Calculated properties

hybrid DFT (HSE06) run on tetragonal MnFeAl2 (space group I-4m2), (100) face, 3.6 Å film finished: calculated Eg = 0.00 eV
hybrid DFT (HSE06) run on rhombohedral MgPb3Se2Te2 (space group R3m), neutral Te(Pb) center (site 2 of 3), 32-atom cell, from the pure elements (remark: doubtful: it includes the strain energy of another functional's geometry) finished: formation enthalpy = 2.09 eV
hybrid DFT (HSE06) run on tetragonal Fe4Rh5Zn (space group P4/mmm) finished: near-Fermi-level density of states (DOS, window half-width ≈ 0.2 eV) = 0.242 states/eV per atom, electron spin polarization in an energy window around EF = -36.54 %, maximum site-projected spin moment = 3.721 μB
DFT (r2SCAN) run on monoclinic Mg2CdZnS4 (space group Cm), (010) face, 6.0 Å film finished: electron affinity (EA) = 3.19 eV
DFT-PBEsol run on hexagonal Ni2InBi (space group P-6m2), neutral V(Bi) center (site 1 of 2), 36-atom cell, from the pure elements finished: formation enthalpy = 2.10 eV
HSE03 run on cubic K2HfTaO6 (space group Fm-3m), neutral V(K) center, 40-atom cell finished: near-Fermi-level density of states (DOS, window half-width ≈ 0.4 eV) = 0.487 states/eV per atom
DFT (r2SCAN) run on tetragonal Ba2TaS2Se2 (space group I4/mmm), (100) face, 7.2 Å film finished: vacuum work function = 3.11 eV
r2SCAN+rVV10 run on VCr2Pt8 (space group Immm), (001) surface, 5.8 Å film finished: total magnetic moment per atom = 0.75 Bohr magnetons per atom
DFT-PBEsol run on tetragonal URh2Ge2 (space group P4/nmm), (100) face, 8.3 Å film (remark: not the ground state) finished: nearest-neighbor distance averaged over all atoms = 2.525 Å, slab thickness d between the centres of the outermost atoms = 6.725 Å, minimum nearest-neighbour distance = 2.417 Å
hybrid DFT (HSE06) run on orthorhombic HfGaAl2 (space group Fmmm) finished: near-Fermi-level density of states (DOS, window half-width ≈ 0.4 eV) = 0.240 states/eV per atom
DFT (r2SCAN) run on cubic AgCuAl6 (space group Fm-3m), neutral O(i) center, 32-atom cell finished: near-Fermi-level density of states (DOS, window half-width ≈ 0.4 eV) = 0.338 states/eV per atom
hybrid DFT (HSE06) run on Y3IrO (space group Cmcm), (100) surface, 7.3 Å film finished: near-Fermi-level density of states (DOS, window half-width ≈ 0.2 eV) = 0.434 states/eV per atom
DFT-PBEsol run on tetragonal Sc2PdCu (space group P4/mmm), neutral V(Sc) center, 32-atom cell, from the pure elements finished: formation enthalpy = 2.40 eV
optPBE-vdW run on MnAlSi (space group I4mm) (remark: without LO-TO splitting) finished: ω_max(Γ) = 479 1/cm
DFT-PBEsol run on LaScGa2 (space group P4/mmm), neutral La vacancy, 32-atom cell finished: near-Fermi-level density of states (DOS, window half-width ≈ 0.4 eV) = 0.637 states/eV per atom
DFT (r2SCAN) run on Nb2Mn3Al (space group P63/mmc), (10-10) surface, 8.3 Å film (remark: doubtful) finished: total magnetic moment per atom = 0.63 Bohr magnetons per atom
BEEF-vdW run on Mn4C (space group Pm-3m) finished: near-Fermi-level density of states (DOS, window half-width ≈ 0.4 eV) = 1.375 states/eV per atom, electron spin polarization in an energy window around EF = 28.05 %, maximum site-projected spin moment = 3.282 μB
DFT (r2SCAN) run on orthorhombic Cd2ZnSe3 (space group Cmc2_1) finished: calculated Eg = 1.23 eV; vs measured: Cd2ZnSe3 (alloy, P63mc): band gap 1.99 eV (295 K, photoluminescence)
rev-vdW-DF2 run on tetragonal Ca2Pt4Ga3Al (space group P-4m2) finished: near-Fermi-level density of states (DOS, window half-width ≈ 0.4 eV) = 0.414 states/eV per atom
r2SCAN+SOC run on tetragonal Ti3Se (space group I-4), (100) face, 10.1 Å film finished: near-Fermi-level density of states (DOS, window half-width ≈ 0.2 eV) = 1.031 states/eV per atom
DFT (r2SCAN) run on tetragonal BaAg2Al2 (space group I4/mmm), (100) face, 4.4 Å film finished: nearest-neighbor distance averaged over all atoms = 2.729 Å, slab thickness d between the centres of the outermost atoms = 2.537 Å, minimum nearest-neighbour distance = 2.541 Å
DFT (r2SCAN) run on tetragonal TiTaSn4 (space group I4/mcm), neutral Sn(Ti) center, 24-atom cell finished: average nearest-neighbor outward relaxation at the defect site = 0.087 Å, maximum displacement of a host atom from its unrelaxed position = 0.128 Å
hybrid DFT (HSE06) run on trigonal Ba2MgSn6 (space group P-3m1), (10-10) face, 18.0 Å film (remark: doubtful) finished: near-Fermi-level density of states (DOS, window half-width ≈ 0.2 eV) = 0.240 states/eV per atom
DFT-PBEsol run on trigonal CuSbF6 (space group P-31c) finished: near-Fermi-level density of states (DOS, window half-width ≈ 0.4 eV) = 0.519 states/eV per atom